Calculated properties

## C1 Fe6 Sn2 Ti3 (P-3m1)
DFT (PBEsol) results
density of states within about 0.4 eV of the Fermi energy: 0.587 states/eV per atom

## copper indium sulfide (CuInS₂) (P6₃/mmc)
MS2 results
remark: doubtful
hole effective mass m_h* harmonically averaged over directions: 0.775 m0
measured: CuInS2 (roquesite, I-42d): hole mass = 1.3 m_e (Hall effect)

## h-magnesium oxide (P6₃/mmc)
rigid-ion Morse (force field) results
softest optical mode frequency at q = 0 (negative if unstable): 258.6 cm-1

## molybdenum disulfide (MoS₂), 2D sheet, biaxially strained in plane by +0.8%
DFT (PBE) results
softest optical mode frequency at q = 0 (negative if unstable): 275.3 cm-1

## chalcopyrite silver gallium sulfide (I-42d)
DFT (PBE) results
volume per atom: 22.3 A^3/atom
measured: volume = 21.30 Å³/atom (diffraction)

## Cl1 Li4 P1 (R-3m)
DFT (PBEsol) results
theoretical bandgap energy: 0.69 eV

## gallium phosphide (GaP) (R-3m), (0001) in-plane biaxial strain of +0.75%
DFT-LDA results
volume per atom: 20.3 A^3/atom
measured: unstrained GaP (F-43m): volume = 20.24 Å³/atom (diffraction)

## iron selenide (FeSe) (Cmme), 1 GPa
r2SCAN meta-GGA results
density of states within about 0.4 eV of the Fermi energy: 0.402 states/eV per atom
largest atomic spin magnetic moment: 2.629 μB